ordered CdS0.5Se0.5 in P3m1, no. 156 (+3% biaxial strain in the (11-20) plane) was studied in DFT-PBEsol, where its atomic volume equals 27.2 A^3/atom.
A15 Mo3Ga in Pm-3n was studied in DFT-r2SCAN, where its atomic volume equals 15.1 A^3/atom. Measurements on it find a volume of 15.05 Å³/atom (35 K, diffraction).
Within PBE+D3(BJ), NbReSe4 in P-6m2, no. 187 is found to have a mass density of 8.201 g/cm3, a mean nearest-neighbour (NN) spacing of 2.550 Å, an a of 3.374 Å, a c-axis lattice parameter of 12.22 Å and a mean distance d_avg of the 6 nearest atoms from the Nb site of 2.580 Å.
Within DFT-PBE, rhombohedral bismuth iron oxide (at 1.5 GPa) is found to have an atomic volume of 12.6 A^3/atom. Measurements on BiFeO3 (R3c) at ambient pressure find a volume of 12.46 Å³/atom (298 K, diffraction).
HfZrSi2Se8 in I-4m2, no. 119 was studied in MACE-MPA-0 (machine-learned potential), where its polycrystalline shear modulus in the Voigt-Reuss-Hill approximation equals 20.80 GPa, its aggregate Young's modulus Y (VRH) equals 54.74 GPa, its second-order elastic constant C11 equals 66.54 GPa, its second-order elastic constant C12 equals 22.64 GPa, its second-order elastic constant C13 equals 43.01 GPa and its second-order elastic constant C33 equals 141.9 GPa.
α-trisilicon tetranitride (+1.6% biaxial strain in the (0001) plane) was studied in DFT (LDA), where its strain perpendicular to the (0001) plane equals -0.883 %.
ZrMnCoAl in F-43m, no. 216 was studied in DFT-PBE, where its atomic volume equals 14.1 A^3/atom.
NbSn3S8 in Cmmm, no. 65 (at 1.5 GPa) was studied in DFT-PBEsol, where its atomic volume equals 21.1 A^3/atom.
Within r2SCAN+rVV10, Sr4Al2TaNbO12 in I4/mmm is found to have a polycrystalline shear modulus in the Voigt-Reuss-Hill approximation of 124.2 GPa, an aggregate Young's modulus Y (VRH) of 305.4 GPa, a second-order elastic constant C11 of 369.1 GPa, a second-order elastic constant C12 of 115.9 GPa and a second-order elastic constant C13 of 106.1 GPa.
Within DFT (LDA), Ti3Pb2S2 in R-3m is found to have a lowest q = 0 optical phonon frequency ν_opt (minus sign if imaginary) of 59.12 1/cm.
rocksalt gallium monoarsenide was studied in DFT-PBE, where its electronic density of states near the Fermi level (within about 0.2 eV) equals 0.578 states/eV per atom, its average Fermi velocity equals 9.252 10⁵ m/s and its E − E_WZ equals 297.4 meV per atom.
Within rev-vdW-DF2, Al2PCl in P3m1, no. 156 is found to have a formation energy per atom of -0.36 eV/atom.